Computed values

Calculations on AgCdAlTe3 [Cm] (-0.8% biaxial strain in the (001) plane) with r²SCAN (remark: doubtful) yield a harmonic mean of the directional hole effective masses of 0.614 m0.
With GGA-PBEsol, we obtain for SrCaCu2F8 [No. 97] (remark: doubtful) a harmonic mean of the directional hole effective masses of 2.634 m0.
With r²SCAN, we obtain for Ba2OTe [No. 129] (-1% biaxial strain in the (001) plane) a harmonic mean of the directional hole effective masses of 0.582 m0, a median photon energy hν for optical transitions of 5.908 eV, a strain energy per atom of 2.421 meV atom⁻¹ and an average in-plane stress (σ_xx + σ_yy)/2 (tensile > 0) of -1.087 GPa.
With r²SCAN, we obtain for Pb2CdS2Se [No. 44] (+1.5% shear strain between [001] and [100]) a harmonic mean of the directional hole effective masses of 0.261 m0, a strain energy per atom of 0.546 meV atom⁻¹ and a shearing stress of 0.460 GPa.
Calculations on In4SiO8 [No. 12] with mBJ (remark: doubtful) yield a harmonic mean of the directional hole effective masses of 6.364 m0.
Calculations on C10H8N2S2 [P21/c] (at 4.5 GPa) with r²SCAN+rVV10 yield a harmonic mean of the directional hole effective masses of 1.122 m0.
With GGA-PBEsol, we obtain for C4Si [No. 160] (+2.4% uniaxial strain along [0001]) a harmonic mean of the directional hole effective masses of 0.556 m0, a strain energy per atom of 10.61 meV atom⁻¹ and a longitudinal stress in uniaxial tension (+) or compression (−) of 18.60 GPa.
With MGGAC, we obtain for AgAuAl2O4 [No. 5] a harmonic mean of the directional hole effective masses of 2.165 m0.
With WC, we obtain for wurtzite lithium bromide [No. 186] (at 4.5 GPa) a harmonic mean of the directional hole effective masses of 0.871 m0.
With vdW-DF2, we obtain for BAl3As2P2 [No. 6] (remark: doubtful) a harmonic mean of the directional hole effective masses of 0.461 m0.
With GGA-PBEsol, we obtain for BaMg2Si2O7 [C2/c] (remark: doubtful) a harmonic mean of the directional hole effective masses of 6.070 m0.
With r²SCAN+D3(BJ), we obtain for 3R-gallium selenide (+1.5% uniaxial strain along [11-20], other dimensions held) a harmonic mean of the directional hole effective masses of 0.307 m0, a strain energy per atom of 1.570 meV atom⁻¹ and a longitudinal stress in uniaxial tension (+) or compression (−) of 1.523 GPa. In the lab, GaSe (phase not stated) shows a hole mass of 0.5 m_e (density-of-states, approximate value, p-type, Hall constant).
With r²SCAN, we obtain for Cs2HI [No. 127] a harmonic mean of the directional hole effective masses of 3.206 m0.
Calculations on YGaI2Cl2 [No. 2] with vdW-DF yield a harmonic mean of the directional hole effective masses of 0.772 m0.
Calculations on Ca3PbSn2O9 [No. 164] with optPBE-vdW yield a harmonic mean of the directional hole effective masses of 1.162 m0.
With GFN1-xTB (tight binding), we obtain for B2PAs [No. 160] (-1.2% biaxial strain in the (10-10) plane) a harmonic mean of the directional hole effective masses of 0.224 m0, a strain energy per atom of 4.449 meV atom⁻¹ and an average in-plane stress (σ_xx + σ_yy)/2 (tensile > 0) of -4.847 GPa.
Calculations on ZrSn2S6 [No. 164] with SG4 yield a harmonic mean of the directional hole effective masses of 0.989 m0.
Calculations on HfGeN2O [No. 9] (-1% biaxial strain in the (001) plane) with GGA-PBEsol yield a harmonic mean of the directional hole effective masses of 2.442 m0, a strain energy per atom of 1.866 meV atom⁻¹ and an average in-plane stress (σ_xx + σ_yy)/2 (tensile > 0) of -1.629 GPa.
With r²SCAN, we obtain for Ba3SrGe2O8 [No. 38] (+3% shear strain between [100] and [010]) (remark: doubtful) a harmonic mean of the directional hole effective masses of 1.908 m0.
With r²SCAN, we obtain for 3R-cuprous aluminate (remark: doubtful) a harmonic mean of the directional hole effective masses of 2.474 m0. As measured, it has a hole mass of 0.6 m_e (delafossite 3R, single crystal, in the basal plane, 300 K, ARPES).
With GGA-PBEsol, we obtain for BaHfAsPO8 [No. 8] (+2.4% biaxial strain in the (100) plane, other dimensions held) (remark: doubtful) a harmonic mean of the directional hole effective masses of 3.811 m0.
With r²SCAN+D4, we obtain for CBrN [No. 44] a harmonic mean of the directional hole effective masses of 1.512 m0.
With GGA-PBEsol, we obtain for Rb2TeCl4Br2 [No. 139] (on the lattice of Cs2TeCl4Br2) a harmonic mean of the directional hole effective masses of 1.361 m0.
Calculations on Hg3Zn5S7Se [No. 156] with BEEF-vdW yield a harmonic mean of the directional hole effective masses of 0.357 m0.
With vdW-DF2, we obtain for ZnY2GeN4 [No. 121] a harmonic mean of the directional hole effective masses of 2.074 m0, a G_VRH of 32.21 GPa, a modulus of elasticity (Hill average) of 87.14 GPa, an elastic tensor component C11 of 130.1 GPa and an elastic tensor component C12 of 80.86 GPa.
With vdW-DF3-opt2, we obtain for PbCdSe2 [No. 59] (remark: doubtful: the gap is so narrow that the bands may be inverted) a harmonic mean of the directional hole effective masses of 0.220 m0.
Calculations on BaNiTe2O8 [R-3] with MS0 yield a harmonic mean of the directional hole effective masses of 1.855 m0 and a maximum atom-resolved spin moment of 1.690 Bohr magnetons.
Calculations on Sr3Bi2S6 [R-3m] with r²SCAN+D3(BJ) yield a harmonic mean of the directional hole effective masses of 1.084 m0.
With r²SCAN, we obtain for NaAg2YCl6 [No. 146] (remark: doubtful) a harmonic mean of the directional hole effective masses of 2.125 m0.
With r²SCAN+D3(BJ), we obtain for C2H4N2S2 [No. 14] (at 3 GPa) (remark: doubtful) a harmonic mean of the directional hole effective masses of 2.398 m0.
With vdW-DF-cx, we obtain for CaPbTe2 [No. 123] (on the lattice of CaSnTe2) a harmonic mean of the directional hole effective masses of 0.112 m0, a ν (Hill average) of 0.286, a polycrystalline longitudinal elastic wave velocity v_l of 3.405 km/s, a transverse sound velocity v_t of the polycrystalline aggregate of 1.862 km/s and a Debye characteristic temperature from elastic data of 194.7 K.
With r²SCAN+D3(BJ), we obtain for C6Al2Cl10N2S4 [No. 2] (at 1.5 GPa) a harmonic mean of the directional hole effective masses of 3.134 m0.